ZrSe3 [P21/m], +1% uniaxial strain along [010]
functional: HSE06+D3(BJ)
remark: without LO-TO splitting
highest optical phonon frequency at Γ: 310 cm-1
measured: unstrained ZrSe3 (ZrSe3 type, P21/m): highest zone-centre phonon = 302 cm⁻¹ (Ag mode, Se-Se pair stretch, Raman)

Li2Ba2PAs [P-6m2, No. 187]
functional: PBEsol
remark: without LO-TO splitting
highest optical phonon frequency at Γ: 359 cm-1

Sr3Ca3Pt3Ag2Au [C2, No. 5], +2.4% biaxial strain in the (100) plane
functional: PBEsol
remark: without LO-TO splitting
highest optical phonon frequency at Γ: 174 cm-1

MnNiO2 [Cmmm, No. 65]
functional: PBEsol
remark: without LO-TO splitting
highest optical phonon frequency at Γ: 448 cm-1

RbCaSbCl6 [P312]
functional: PBEsol
remark: without LO-TO splitting
highest optical phonon frequency at Γ: 255 cm-1

Sc3GaO [Pm-3m]
functional: LDA
remark: without LO-TO splitting
highest optical phonon frequency at Γ: 553 cm-1

AgCuGa2S2Te2 [C2, No. 5], on the lattice of AgCuIn2S2Te2
functional: PBEsol
remark: without LO-TO splitting
highest optical phonon frequency at Γ: 252 cm-1

Hg3STe2 [P63mc, No. 186]
functional: r2SCAN
remark: without LO-TO splitting
highest optical phonon frequency at Γ: 247 cm-1

KMgBN2 [I-4m2, No. 119]
functional: PET-OMAD-S (machine-learned potential)
remark: without LO-TO splitting
highest optical phonon frequency at Γ: 1666 cm-1

Ga3Sb3Te4Se2 [P-1]
functional: PBEsol
remark: without LO-TO splitting
highest optical phonon frequency at Γ: 144 cm-1

ordered InP0.6Sb0.4 [I-4m2, No. 119]
functional: PBEsol
remark: without LO-TO splitting
highest optical phonon frequency at Γ: 299 cm-1

InGa3P2As2 [P3m1], at 4 GPa
functional: GFN1-xTB (tight binding)
remark: without LO-TO splitting
highest optical phonon frequency at Γ: 384 cm-1

D022 TaPt3
functional: HSE06
remark: without LO-TO splitting
highest optical phonon frequency at Γ: 175 cm-1

RbTlTeSe4 [Cm, No. 8]
functional: r2SCAN
remark: without LO-TO splitting
highest optical phonon frequency at Γ: 258 cm-1

V4MoAl [P4/mmm, No. 123], at 2 GPa
functional: HISS
remark: without LO-TO splitting
highest optical phonon frequency at Γ: 360 cm-1

VNiSi [Imma, No. 74]
functional: SevenNet-l3i5 (machine-learned potential)
remark: without LO-TO splitting
highest optical phonon frequency at Γ: 583 cm-1

Cr3Si-type V3Pt, +1.5% uniaxial strain along [110], other dimensions held
functional: HSE06
remark: without LO-TO splitting
highest optical phonon frequency at Γ: 277 cm-1

Sr2C3 [Pnnm, No. 58]
functional: r2SCAN
remark: without LO-TO splitting
highest optical phonon frequency at Γ: 1654 cm-1

Al5NP3As [R3m, No. 160]
functional: PBEsol
remark: without LO-TO splitting
highest optical phonon frequency at Γ: 680 cm-1

ordered Ga0.4Al0.6N [I4/mmm, No. 139], +3.6% shear strain between [110] and [001]
functional: r2SCAN
remark: without LO-TO splitting
highest optical phonon frequency at Γ: 800 cm-1

TiTaNbAl [F-43m], on the lattice of TiTaMoAl
functional: SOGGA
remark: without LO-TO splitting
highest optical phonon frequency at Γ: 337 cm-1

ilmenite-type NiTiO3, -1.5% uniaxial strain along [0001]
functional: B3LYP
remark: not the ground state; without LO-TO splitting
highest optical phonon frequency at Γ: 710 cm-1
measured: unstrained NiTiO3 (R-3): highest zone-centre phonon = 705 cm⁻¹ (powder, Raman spectroscopy)

MoFe3Si2 [P4/mmm, No. 123], -0.8% uniaxial strain along [001]
functional: HISS
remark: doubtful: the k-mesh, or the interpolation on it, may be too coarse; without LO-TO splitting
highest optical phonon frequency at Γ: 496 cm-1

BaAl2O4 [C2, No. 5], -1.2% uniaxial strain along [001]
functional: r2SCAN
remark: doubtful; without LO-TO splitting
highest optical phonon frequency at Γ: 999 cm-1

CaTe [Pm-3m, No. 221]
functional: PBEsol
remark: without LO-TO splitting
highest optical phonon frequency at Γ: 90 cm-1

L21 MnCo2Si, +1.5% biaxial strain in the (110) plane
functional: PBEsol
remark: without LO-TO splitting
highest optical phonon frequency at Γ: 333 cm-1

B2 IrAl [Pm-3m], -2.25% uniaxial strain along [001]
functional: HSE06
remark: without LO-TO splitting
highest optical phonon frequency at Γ: 300 cm-1

Hf2WSi6 [C222]
functional: PBEsol
remark: without LO-TO splitting
highest optical phonon frequency at Γ: 402 cm-1

CdHg2ZnTe4 [P-4m2], -1% biaxial strain in the (110) plane
functional: r2SCAN
remark: without LO-TO splitting
highest optical phonon frequency at Γ: 172 cm-1

In3Al2Sb2As3 [R3m, No. 160], +1% uniaxial strain along [1-100]
functional: r2SCAN
remark: without LO-TO splitting
highest optical phonon frequency at Γ: 357 cm-1

MoPd3 [R-3m, No. 166], +2.25% shear strain between [1-100] and [11-20]
functional: SevenNet-l3i5 (machine-learned potential)
remark: without LO-TO splitting
highest optical phonon frequency at Γ: 225 cm-1

AgHg2BS4 [I-4, No. 82]
functional: PET-OMat-S (machine-learned potential)
remark: without LO-TO splitting
highest optical phonon frequency at Γ: 579 cm-1